Q: What does LAK give for CuAs2O4 (space group P42/mbc)?
A: The V/N is 15.4 Å³/atom.
As measured, it has a volume of 14.65 Å³/atom (diffraction).

Q: What does PET-MAD (a learned potential that was trained on r2SCAN), at its own relaxed structure and not DFT's give for α-MoO₃?
A: The V/N is 12.8 Å³/atom.
When it is measured, the volume is 12.69 Å³/atom (diffraction).

Q: What does vdW-DF2 give for Bi₂CdS₄ (space group C2/m)?
A: The V/N is 27.8 Å³/atom.

Q: What does r2SCAN+U give for cubic NiO?
A: The V/N is 9.2 Å³/atom.
Measurements on it find a volume of 9.12 Å³/atom (diffraction).

Q: What does PBE+D3 give for hexagonal FeGe (space group P6/mmm)?
A: The V/N is 14.0 Å³/atom.
Experimentally, FeGe (P213) has a volume of 12.89 Å³/atom (diffraction).

Q: What does revPBE+D3 give for Re₃B (space group Cmcm)?
A: The V/N is 12.2 Å³/atom.
Measurements on it find a volume of 12.21 Å³/atom (diffraction).

Q: What does r2SCAN, at 300 K with vibrations give for YBCO (Ba2YCu3O7)?
A: The V/N is 13.4 Å³/atom.
In experiments on Ba2YCu3O7 (Pmmm), the volume is 13.25 Å³/atom (diffraction).

Q: What does r2SCAN meta-GGA give for Hf₃Si₂ (space group P4/mbm)?
A: The V/N is 17.9 Å³/atom.

Task: estimate the r2SCAN+D4 result for hexagonal TaB₂.
Answer: V/N 9.1 Å³/atom
In experiments on TaB2 (P6/mmm), the volume is 8.93 Å³/atom (diffraction).

Task: estimate the PBE+D3 result for cubic CsSnCl3 (space group Pm-3m).
Answer: V/N 34.4 Å³/atom
When CsSnCl3 (Pm-3m) is measured, the volume is 33.35 Å³/atom (diffraction).

Task: estimate the RPBE result for chalcopyrite ZnGeP2 (space group I-42d).
Answer: V/N 21.1 Å³/atom
As measured, it has a volume of 20.05 Å³/atom (diffraction).

Task: estimate the optB88-vdW result for GaCl3 (space group C2/m).
Answer: V/N 28.7 Å³/atom
When it is measured, the volume is 29.31 Å³/atom (diffraction).